Simulation summary

HSE06+D3(BJ) run on C3H5Br5NNb (space group Pna21) finished: computed energy gap = 2.70 eV
HSE12s run on WRu3CoSi5 (space group P4mm), biaxial ε∥ = -2.4%, (001) plane finished: N(E) within ~0.2 eV of EF = 0.351 states/eV per atom, E_strained − E_unstrained = 25.46 meV per atom, mean in-plane stress (negative in compression) = -14.08 GPa
r2SCAN+SOC run on Cs2RbIrO6 (space group Fm-3m) finished: computed minimum vertical band gap = 0.617 eV
PET-OMAD-S (machine-learned potential) run on TiNbSi2As2 (space group P4mm) finished: volume per atom = 15.6 Å3/atom
DFT (r2SCAN) run on YTaN2O (space group P4mm) finished: volume per atom = 13.6 Å3/atom
PET-MAD-S 1.6 (machine-learned potential) run on Pb4HgTe5 (space group I4/mmm), biaxial ε∥ = +2%, (001) plane finished: volume per atom = 35.1 Å3/atom
r2SCAN+D3(BJ) run on AlSe2 (space group P-1), on the lattice of AlS2 finished: Hill shear modulus = 18.21 GPa, Hill Young's modulus EH = 48.67 GPa, Poisson's ratio (Hill) = 0.336
PBEsol+SOC run on VSe (space group P63/mmc) (remark: not the ground state) finished: net spin moment = 1.29 μB/atom
DFT (r2SCAN) run on Sn9Si7 (space group P3m1) finished: cell length a = 4.275 Å, unit-cell parameter c = 28.39 Å, density ρ = 4.674 g cm⁻³, average nearest-neighbor distance = 2.582 Å, shortest Si–X distance (X in the first shell) = 2.349 Å, distance from Si to its farthest first-shell neighbor = 2.634 Å
DFT (r2SCAN) run on KC2N2I (space group C2/m), ε_[010] = -1%, uniaxial finished: volume per atom = 24.9 Å3/atom
DFT (PBEsol) run on Al6P3AsSb2 (space group P3m1) finished: elastic Debye temperature θD = 384.7 K
MACE-MPA-0 (machine-learned potential) run on La3YIn4 (space group P4/mmm) finished: lowest Γ-point phonon frequency excluding acoustic modes (imaginary reported as negative) = 42.14 cm-1
DFT (PBEsol) run on Sb2Te3 (space group R-3c) finished: volume per atom = 34.7 Å3/atom [measured: Sb2Te3 (R-3m): volume 31.24 Å³/atom (diffraction)]
DFT (r2SCAN) run on Pd2Ge3Si (space group Aem2) finished: N(E) within ~0.4 eV of EF = 0.317 states/eV per atom
DFT (r2SCAN) run on K3Zn2F7 (space group I4/mmm) finished: formation energy per atom = -2.87 eV per atom
hybrid DFT (HSE06) run on Zr2Au4Cd3 (space group C2/m) finished: volume per atom = 19.4 Å3/atom
DFT (PBEsol) run on Li3TaO4 (space group Pm) finished: density ρ = 4.638 g cm⁻³, average nearest-neighbor distance = 1.867 Å
DFT (PBEsol) run on KBiHfTiO6 (space group F-43m) finished: formation energy per atom = -2.49 eV per atom
DFT (r2SCAN) run on Zr8W (space group I4/mmm) finished: lowest Γ-point phonon frequency excluding acoustic modes (imaginary reported as negative) = -58.07 cm-1
TPSSh run on MgZn3STe3 (space group Amm2), -2% uniaxial strain along [100] finished: computed energy gap = 1.20 eV
DFT (PBEsol) run on Hf2MnNi3 (space group R-3m), tetrahedral spin order finished: computed energy gap = 0.00 eV
PET-OMAD-S (machine-learned potential) run on Ca3Au2AgAl3 (space group P-62m) (remark: without LO-TO splitting) finished: highest-frequency Γ mode without LO–TO splitting = 255 cm-1
SCAN run on Sc3CoIn (space group P63/mmc) (remark: doubtful: it includes the strain energy of another functional's geometry) finished: formation energy per atom = -0.40 eV per atom
B3PW91 run on K2HfHF5 (space group Amm2) finished: onset of the high-absorption region (α ≥ 10/μm) = 7.144 eV, reflectance R at λ = 589 nm = 4.811 %, refractive index at 589 nm = 1.562, k (589 nm) = 0.000, refractive index at 193 nm = 1.779, k (193 nm) = 0.000
hybrid DFT (HSE06) run on CdGa4As4Se (space group R3m) finished: computed minimum vertical band gap = 1.187 eV
hybrid DFT (HSE06) run on Mn2N (space group P-31m) (remark: doubtful) finished: Hill shear modulus = 61.65 GPa, Hill Young's modulus EH = 158.0 GPa, c11 = 208.0 GPa, c12 = 87.61 GPa, c13 = 62.05 GPa, c33 = 243.2 GPa
hybrid DFT (HSE06) run on TiNiPt2AlGa (space group Pmm2), Pmm2 ordering, 50% unlike pairs (remark: doubtful: it includes the strain energy of another functional's geometry) finished: formation energy per atom = -0.77 eV per atom
PET-OMat-S+D3(BJ) (machine-learned potential) run on C10H12P2 (space group P-1) (remark: doubtful: it relaxed to a cell whose proportions differ from the given one's by over 8%; without LO-TO splitting) finished: highest-frequency Γ mode without LO–TO splitting = 3104 cm-1
DFT (PBEsol) run on Zr3Nb3N4O6 (space group Amm2) (remark: doubtful: the average over energy may be far from the value at the Fermi level itself, and can even change the other way) finished: N(E) within ~0.4 eV of EF = 0.363 states/eV per atom
DFT (r2SCAN) run on Pb3GeSe4 (space group I4/mmm) finished: onset of the high-absorption region (α ≥ 10/μm) = 1.351 eV, reflectance R at λ = 589 nm = 54.61 %, refractive index at 589 nm = 5.698, k (589 nm) = 2.313, refractive index at 193 nm = 0.812, k (193 nm) = 1.435
TM run on lacunar spinel Nb4GaS8, at 8 GPa finished: volume per atom = 17.7 Å3/atom [measured: Nb4GaS8 (F-43m) at ambient pressure: volume 19.14 Å³/atom (293 K, diffraction)]
DFT (r2SCAN) run on Mg4RuCu3 (space group P4/mmm) finished: N(E) within ~0.2 eV of EF = 0.332 states/eV per atom, Hill shear modulus = 43.27 GPa, Hill Young's modulus EH = 111.7 GPa, c11 = 175.8 GPa, c12 = 17.39 GPa, c13 = 71.63 GPa